Task: estimate the DD-r2SCANH with spin-orbit coupling result for BaGaF5 (P212121, #19).
Answer: computed band gap 11.85 eV

Q: What does HSE give for Tl2HgGeS4 (Pmn21)?
A: The computed band gap is 2.06 eV.

Task: estimate the GGA-PBEsol result for LaHf3N5 (Cm, #8).
Answer: computed band gap 0.94 eV

Task: estimate the HSE result for Ca3Mg3Sb4 (R-3m, #166).
Answer: computed band gap 0.80 eV

Q: What does r²SCAN give for BiCuF6 (P-1, #2)?
A: The computed band gap is 0.96 eV.

Task: estimate the HSE result for Ra2AuBi (Fm-3m, #225).
Answer: computed band gap 0.88 eV

Task: estimate the r2SCAN+U result for Sr3CoO5 (P-3, #147).
Answer: computed band gap 1.07 eV

Q: What does HSE give for KTh2AsSe3 (Cc, #9)?
A: The computed band gap is 1.69 eV.

Task: estimate the HSEsol result for CdAlCl5 (I-4, #82).
Answer: computed band gap 4.43 eV

Task: estimate the r2SCAN+rVV10 result for Cs2AlBr5 (I4/mcm, #140).
Answer: computed band gap 3.98 eV

Task: estimate the HSE result for RbAl2F7 (P4/mmm, #123).
Answer: computed band gap 8.07 eV

Q: What does GGA-PBEsol give for L12 TaCo3?
A: The computed band gap is 0.00 eV.

Q: What does HSE give for RbCdIn2P3 (P3m1, #156)?
A: The computed band gap is 1.09 eV.

Q: What does DD-RSH-CAM with spin-orbit coupling give for pyrite-type MgSe2?
A: The computed band gap is 3.00 eV.

Task: estimate the HSE result for spinel magnesium scandium selenide.
Answer: computed band gap 2.02 eV
When it is measured, the optical gap is 2.3 eV (a weak edge, below a stronger one near 2.8 eV, at 295 K, from a Tauc plot of absorption, on a powder).

Task: estimate the GGA-PBE result for WMn (Pm-3m, #221).
Answer: computed band gap 0.00 eV